GGA-PBEsol gives Pb4Se3Te (C2/m, monoclinic) (ε_biax = +0.75% in the (100) plane) a V/N of 30 Å^3/atom.
r²SCAN predicts that InMn2Ca3O8 (Pmm2, orthorhombic) has a maximum local spin moment of 3.310 μB.
EAM (force field) predicts that Pt3Cu6TaTi2 (Pmm2, orthorhombic) (remark: doubtful: it relaxed to a cell whose proportions differ from the given one's by over 8%) has an isotropic shear modulus μ (Hill approximation) of 45.73 GPa, a VRH Young's modulus of 124.5 GPa, a polycrystalline Poisson's ratio ν (Hill average) of 0.361, a longitudinal sound speed in the polycrystalline material of 4.085 km/s, a vt (polycrystal) of 1.905 km/s and a θD from elastic constants of 267.2 K.
PET-OMat-S (machine-learned potential) predicts that AlRuTaTi (P4mm, tetragonal) has a second-order elastic constant C44 of 80.21 GPa, a polycrystalline Poisson's ratio ν (Hill average) of 0.317, a longitudinal sound speed in the polycrystalline material of 5.104 km/s, a vt (polycrystal) of 2.643 km/s and a θD from elastic constants of 349.6 K.
HSE gives Te2SO9 (Cmmm, orthorhombic) a theoretical bandgap of 0.0 eV.
r²SCAN predicts that LiPdGa2 (Fm-3m) (+1.6% biaxial strain in the (001) plane) has a D(E) averaged from about 0.2 eV below to about 0.2 eV above EF of 0.219 states/eV per atom, a mean Fermi velocity ⟨vF⟩ of 10.90 10⁵ m/s, an E_strain of 1.578 meV per atom and an average in-plane stress (tensile positive) of 1.182 GPa.
GGA-PBE gives lithium metatantalate (LiTaO3) (Cmcm, orthorhombic) a V/N of 14 Å^3/atom. Experiment gives LiTaO3 (R3c) a volume of 10.57 Å³/atom (293 K, diffraction).
rev-vdW-DF2 gives Al2PbCuS5 (P3m1, trigonal) a V/N of 19 Å^3/atom.
GGA-PBEsol gives Ge3Si3N8 (P-6, hexagonal) (ε_[1-100] = +3%, uniaxial) a V/N of 12 Å^3/atom.
GGA-PBE predicts that NbTa2Si6 (C222, orthorhombic) (under 7.5 GPa pressure) has a unit-cell parameter a of 4.740 angstrom, a unit-cell edge length b of 8.214 angstrom, a c of 6.532 angstrom, a mass density of 8.140 g/cm^3, an avg. NN distance rNN of 2.554 angstrom and a shortest Ta–neighbor distance in the first coordination shell of 2.589 angstrom.
GGA-PBEsol predicts that bcc elemental thallium has a V/N of 29 Å^3/atom. In experiments on Tl (Im-3m), the volume is 29.25 Å³/atom (diffraction).
GGA-PBEsol gives MoNb4CN4 (R3m, rhombohedral) (remark: doubtful: it includes the strain energy of another functional's geometry) a ΔHf of -0.9 eV atom⁻¹.